DFT results

BaSrHfTiO6 [F-43m]
functional: PBE
volume per atom: 14 Å³/atom

HfZr$_{2}$TiO$_{8}$ [C222, No. 21], under biaxial strain of +2% in the (001) plane
functional: PBEsol
remark: doubtful
directionally averaged hole effective mass (harmonic mean): 3.417 m0

NaNbO$_{2}$S [P4/mmm, No. 123]
functional: PBEsol
enthalpy of formation: -2.0 eV/atom

LiFePO$_{4}$ [R$\bar{3}$, No. 148], under biaxial strain of +4.5% in the (0001) plane
functional: LDA+U
remark: not the ground state
magnetic moment per atom: 0.0 μ_B/atom
experiment: unstrained LiFePO4 (orthorhombic olivine, Pnma): saturation moment per atom 0.6286 μB (single crystal, in a saturating field, 5 K, pulsed-field magnetization)

SiO$_{2}$ [C2, No. 5], ε_[010] = -3%, uniaxial
functional: MACE-MPA-0+D3(BJ) (machine-learned potential)
volume per atom: 17 Å³/atom
experiment: unstrained SiO2 (P3221): volume 12.56 Å³/atom (298 K, diffraction)

CuAu$_{2}$In$_{3}$ [P3m1, No. 156]
functional: PW91
remark: doubtful
electronic DOS in a window of about ±0.2 eV centered on the Fermi energy: 0.367 states/eV per atom

SiGe [P3m1, No. 156], at a pressure of 4 GPa
functional: GFN1-xTB (tight binding)
volume per atom: 22 Å³/atom

Ga$_{2}$TeSe [R3m, No. 160]
functional: MACE-MPA-0+D3(BJ) (machine-learned potential)
Voigt–Reuss–Hill shear modulus: 18.42 GPa
Young's modulus (Voigt–Reuss–Hill average): 46.39 GPa
elastic constant C$_{11}$: 73.03 GPa
elastic constant C$_{12}$: 21.76 GPa
elastic constant C$_{13}$: 15.60 GPa
elastic constant C$_{33}$: 45.89 GPa

YScInN$_{3}$ [Imm2, No. 44]
functional: AM05
remark: doubtful: it includes the strain energy of another functional's geometry
enthalpy of formation: -1.1 eV/atom

half-Heusler HfPtGe
functional: PET-MAD-S 1.6 (machine-learned potential)
bulk modulus K: 154 GPa

YPt2Si2 [I4/mmm]
functional: PBEsol
volume per atom: 17 Å³/atom

VMoN$_{2}$ [P4/mmm, No. 123]
functional: PBEsol
remark: doubtful
mean magnitude of the group velocity on the Fermi surface: 3.919 10⁵ m/s

Ge$_{4}$S$_{2}$SeTe [Pm, No. 6], under biaxial strain of +2% in the (001) plane
functional: LDA
volume per atom: 22 Å³/atom

Fe$_{2}$BSb [P2$_{1}$, No. 4]
functional: RPBE
enthalpy of formation: 0.2 eV/atom

GeSi$_{9}$ [R3m, No. 160]
functional: r²SCAN
remark: doubtful: the k-points may have missed a band edge, or a crossing of bands
electron effective mass m*: 0.27 m0

zinc-blende AlAs, under biaxial strain of -2% in the (001) plane
functional: MACE-MPA-0 (machine-learned potential)
E$_{strain}$: 5.830 meV atom⁻¹
⟨σ$_{∥}$⟩ (tension positive): -1.998 GPa

TaSbO$_{5}$ [Amm2, No. 38], ε_[010] = -2.4%, uniaxial
functional: SevenNet-l3i5 (machine-learned potential)
volume per atom: 14 Å³/atom

gamma-TiAl [P4/mmm]
functional: PBEsol
Debye temperature from elastic wave velocities: 564.3 K

KSrZrNbO$_{6}$ [F$\bar{4}$3m, No. 216]
functional: LDA
remark: doubtful
directionally averaged hole effective mass (harmonic mean): 1.353 m0

Ag$_{3}$Cu$_{3}$Sn$_{2}$ [Pmm2, No. 25], under biaxial strain of +0.75% in the (001) plane
functional: PBEsol
distance from copper to the furthest atom in its first coordination sphere: 3.144 Å
out-of-plane strain normal to (001): -1.085 %

HfTi$_{2}$TaN$_{4}$ [P2/m, No. 10]
functional: PBE
enthalpy of formation: -1.5 eV/atom

Y2ScInN4 [R-3m]
functional: PBE
volume per atom: 13 Å³/atom

Nb$_{2}$RuPt [P4/mmm, No. 123]
functional: MACE-MPA-0 (machine-learned potential)
bulk modulus K: 197 GPa

Pb$_{2}$ZrSnO$_{6}$ [Cm, No. 8], under biaxial strain of -1.2% in the (001) plane
functional: LAK
electron effective mass m*: 0.35 m0

HfZrSe$_{4}$ [C2/m, No. 12], under biaxial strain of +1% in the (100) plane
functional: PBE+D3(BJ)
remark: without LO-TO splitting
maximum zone-center phonon frequency (no LO-TO splitting): 232 cm-1

TaSi$_{3}$C$_{2}$Ge$_{2}$ [P3m1, No. 156]
functional: PET-MAD-S 1.6 (machine-learned potential)
volume per atom: 14 Å³/atom

Al$_{2}$TaNbO$_{8}$ [Pnc2, No. 30]
functional: PBE
remark: doubtful: it includes the strain energy of another functional's geometry
enthalpy of formation: -2.9 eV/atom

TiWTe8 [P422], -2.4% biaxial strain in the (001) plane
functional: PBEsol
a-axis lattice constant: 6.273 Å
lattice parameter c: 6.810 Å
crystal density: 7.762 g/cc
nearest-neighbor distance averaged over all atoms: 2.805 Å
min. W–1NN distance: 2.801 Å
distance from tungsten to the furthest atom in its first coordination sphere: 2.801 Å

In$_{2}$Ga$_{2}$NAs$_{3}$ [Pm, No. 6], under biaxial strain of -0.5% in the (100) plane
functional: PBEsol
distance from indium to the furthest atom in its first coordination sphere: 2.210 Å
out-of-plane strain normal to (100): 0.277 %

rhombohedral Al2GaInO6 [R3], +1% uniaxial strain along [0001]
functional: PET-OMAD-S (machine-learned potential)
E$_{strain}$: 0.863 meV atom⁻¹
uniaxial tensile stress (negative in compression): 2.801 GPa

Ba$_{2}$ZrTiO$_{6}$ [I4mm, No. 107], in the unit cell of Pb$_{2}$ZrTiO$_{6}$
functional: PBE
remark: doubtful
directionally averaged hole effective mass (harmonic mean): 1.268 m0

Li$_{2}$TaNbO$_{6}$ [R3, No. 146], under biaxial strain of +0.8% in the (0001) plane
functional: LDA
directionally averaged hole effective mass (harmonic mean): 2.172 m0